{"formula": "Hf5NbC3", "sg": "P31m", "xc": "LDA", "theoretical band gap [eV]": 0.0}
{"formula": "V3Mo3Sn2", "sg": "R-3", "xc": "r2SCAN", "density of states within about 0.4 eV of the Fermi level [states/eV per atom]": 0.546}
{"formula": "VMn2Si", "sg": "P4/mmm", "xc": "r2SCAN", "remark": "doubtful", "net moment [μB/atom]": 0.8}
{"formula": "Bi3GaS3Te3", "sg": "Pm", "case": "+1.2% equibiaxial strain in (001)", "xc": "rev-vdW-DF2", "volume [Å³/atom]": 30}
{"formula": "Sc2MnNi3", "sg": "Cmmm", "case": "uniaxial strain ∥ [001]: +0.8%", "xc": "MACE-MPA-0 (machine-learned potential)", "volume [Å³/atom]": 14}
{"formula": "FrK2Ag3Sb2", "sg": "R-3m", "case": "in the FrRb2Ag3Sb2 lattice", "xc": "PBEsol", "elastic constant C33 [GPa]": 27.24, "elastic constant C44 [GPa]": 13.33, "Poisson's ratio (Hill average)": 0.248, "longitudinal speed of sound in a polycrystal [km/s]": 2.315, "transverse speed of sound in a polycrystal [km/s]": 1.340, "elastic Debye temperature [K]": 137.3}
{"formula": "LaYbH2O4", "sg": "Pm", "case": "-1.6% biaxial strain in the (100) plane", "xc": "RS-DDH", "onset of strong absorption (10 per μm) [eV]": 7.197, "reflectance at 589 nm [%]": 8.450, "refractive index at 589 nm": 1.820, "extinction coefficient at 589 nm": 0.000, "refractive index at 193 nm": 2.119, "extinction coefficient at 193 nm": 0.005}
{"formula": "V6Ga2C", "sg": "I4/mmm", "case": "+0.75% equibiaxial strain in (100)", "xc": "PBEsol", "remark": "doubtful: the cells may differ in a second way, such as a distortion that only some of them made, so their differences needn't come from the stated change", "density of states within about 0.2 eV of the Fermi level [states/eV per atom]": 0.791, "energy relative to the unstrained cell [meV/atom]": -0.508, "mean in-plane stress, positive in tension [GPa]": 0.163}
{"formula": "PAt3", "sg": "R-3", "case": "+1.5% biaxial strain in the (0001) plane, other dimensions held", "xc": "HSE06+D3(BJ)", "remark": "doubtful", "mean electron mass [m_e]": 0.36}
{"formula": "V2SSe3", "sg": "Pmn21", "xc": "HSE06", "largest spin moment on one atom [μB]": 1.446}
{"formula": "hexagonal indium nitride", "xc": "r2SCAN", "remark": "without LO-TO splitting", "top optical phonon [cm-1]": 573, "experimental value": "InN (F-43m): highest zone-centre phonon = 457 cm⁻¹ (film, Raman scattering)"}
{"formula": "Sr2Ni3", "sg": "P-3m1", "xc": "PBEsol", "remark": "without LO-TO splitting", "top optical phonon [cm-1]": 273}